Simulation summary

1. ordered Hf$_{0.5}$Ti$_{0.5}$O$_{2}$ (P2$_{1}$/m), (010) surface plane, 7.3 Å film: WC ionization potential (IP) 7.3 eV
2. CoPtOSe (R3m), (11$\bar{2}$0) surface plane, 6.3 Å film: GGA-PBE EA 5.0 eV
3. AlCuAg$_{2}$ (Cm), (010) surface plane, 4.4 Å film: GGA-PBEsol DOS near E$_{F}$ (about ±0.2 eV) 0.508 states/eV per atom
4. ordered WSe$_{1.25}$S$_{0.75}$ (Cm), As$_{Se}$ (site 3 of 5), 1 in 10: GFN1-xTB (tight binding) computed maximum gap around the Fermi energy 0.746 eV, computed ε(lowest unoccupied) − ε(highest occupied) 0.000 eV
5. zinc-blende Si$_{0.5}$Ge$_{0.5}$, (110) surface plane, 9.8 Å film, hydrogen-capped: HSE06@PBE ionization potential (IP) 4.8 eV
6. ordered Zr$_{0.5}$Ti$_{0.5}$Se$_{2}$ (P2/m), Zr$_{Ti}^{×}$, 24-atom cell, from the pure elements: rev-vdW-DF2 (remark: doubtful: it includes the strain energy of another functional's geometry) defect formation energy -0.5 eV
7. NiPdSi$_{2}$ (P2$_{1}$/m), V$_{Ni}^{×}$, 32-atom cell, from the pure elements: PET-OMat-S (machine-learned potential) defect formation energy 1.7 eV
8. SnGe$_{4}$CSi$_{14}$ (P1): r²SCAN+SOC electron effective mass m* 0.28 m_e
9. ScAlPAs (Pmn21), (100) surface, 8.2 Å film: GGA-PBEsol (remark: doubtful: the cells may differ in a second way, such as a distortion that only some of them made, so their differences needn't come from the stated change) EA 4.0 eV
10. TiHfGe$_{2}$Si$_{2}$ (F222): r²SCAN+SOC DOS near E$_{F}$ (about ±0.2 eV) 0.333 states/eV per atom
11. CdMg$_{2}$O$_{3}$ (Immm): MACE-MPA-0 (machine-learned potential) formation energy per atom -2.2 eV/atom
12. marcasite-type RuSb$_{2}$ (Pnnm): revTPSS (remark: doubtful: it includes the strain energy of another functional's geometry) formation energy per atom -0.3 eV/atom [experiment: formation enthalpy -50.4 kJ/mol, or -0.174 eV per atom (give or take 0.016, by direct synthesis calorimetry)]
13. 2H-WS$_{2}$, sheet, 2 layers: DFT-LDA ionization potential (IP) 5.6 eV [experiment: WS2 (R3m): ionisation energy 5.74 eV (film, 1 layer)]
14. Cd$_{5}$ZnTe$_{6}$ (P31m): AM05 computed maximum gap around the Fermi energy 0.964 eV, computed ε(lowest unoccupied) − ε(highest occupied) 0.964 eV
15. ordered Ge$_{0.75}$Si$_{0.25}$ (C2/m), (100) surface plane, 13.0 Å film, hydrogen-capped: GGA-PBEsol EA 3.8 eV
16. NbCrC$_{2}$ (P$\bar{6}$m2), (11$\bar{2}$0) surface plane, 7.3 Å film: r²SCAN (remark: doubtful) surface formation energy 2.8 J/m2